DFT results

Within LDA, PdCo₂NiGe₄ (Pm, No. 6) is found to have an average volume per atom of 13.3 A^3/atom. Within GGA-PBEsol, LaRhNiSnSb (P4/nmm, No. 129) ((100) plane strained biaxially by -2%) is found to have an average volume per atom of 19.7 A^3/atom. Measurements on unstrained Fe3Ga (Pm-3m) find a volume of 12.67 Å³/atom (diffraction). L12 Fe₃Ga (Pm3̄m, No. 221) (-1% [110] uniaxial strain) was studied in OFR2, where its average volume per atom equals 11.7 A^3/atom. Within SOGGA11, Ir₈Ni₃ (C2/m, No. 12) (pressurized to 5 GPa) is found to have an average volume per atom of 13.4 A^3/atom. D022 niobium trialuminide (I4/mmm, No. 139) was studied in PET-OMat-S (machine-learned potential), where its average volume per atom equals 16.0 A^3/atom. Within GFN1-xTB (tight binding), Pd₈Te (I4/mmm, No. 139) (+0.75% [110] uniaxial strain) is found to have an average volume per atom of 15.7 A^3/atom. WNi₅Al₄ (P4/mmm, No. 123) ((001) plane strained biaxially by -3%) was studied in PET-MAD-S 1.6 (machine-learned potential), where its average volume per atom equals 11.8 A^3/atom. In experiments on unstrained SrGaSiH (P3m1), the volume is 19.00 Å³/atom (diffraction). Within HSE, SrGaSiH (P3m1, No. 156) ((101̄0) plane strained biaxially by +2.4%) is found to have an average volume per atom of 19.5 A^3/atom.